We ran PBEsol on cubic MgHfPdIn in F4̄3m (remark: doubtful) and found that its mean Fermi velocity is 5.894 10⁵ m/s.

We ran PBEsol on tetragonal LaY₃O₄F₄ in I4mm and found that its energy of formation is -3.90 eV/atom.

When monoclinic YScC in P2/m (uniaxial strain ∥ [010]: +2.4%, transverse dimensions constant) is calculated with MVS, the density of states within about 0.2 eV of the Fermi level is 0.607 states/eV per atom.

When monoclinic MnCoP₄ in P2/m is calculated with HSE06, the energy of formation is -0.30 eV/atom.

When tetragonal ZrAuGe₂ in P4/nmm (using the ZrCuGe₂ cell parameters) is calculated with MACE-MPA-0 (machine-learned potential), the lowest optical phonon at the zone centre (negative if imaginary) is 13.24 cm⁻¹.

We ran revM11 on Sr2CdSb2 in Cmc21 (+1% uniaxial strain along [001]) and found that its computed smallest direct gap is 5.104 eV.

When rhombohedral RbLaSe₂ in R3̄m is calculated with WC, the volume is 33.3 Å³/atom. In the lab, it shows a volume of 33.60 Å³/atom (153 K, diffraction).

We ran r²SCAN on monoclinic MoAs₂ in C2/m and found that its volume is 17.0 Å³/atom. In experiments on MoAs2 (C2), the volume is 16.77 Å³/atom (diffraction).

We ran PBEsol on hexagonal W₂V₃C₅ in P6̄m2 and found that its density of states within about 0.2 eV of the Fermi level is 0.700 states/eV per atom.

When tetragonal Zr₃Pd₄Sb₄ in I4̄2m is calculated with PBEsol, the hole mass (harmonic mean over directions) is 0.599 m_e, the shear modulus (Hill average) is 46.16 GPa, the Young's modulus (Hill average) is 122.1 GPa, the elastic constant C11 is 165.2 GPa and the elastic constant C12 is 91.30 GPa.

We ran HSE06 on cubic ScAlRh₂ in Fm3̄m (remark: without LO-TO splitting) and found that its top optical phonon is 303 cm-1.

When tetragonal Sc₂BiSbSe₂ in P4mm is calculated with SCAN, the density of states within about 0.4 eV of the Fermi level is 0.458 states/eV per atom.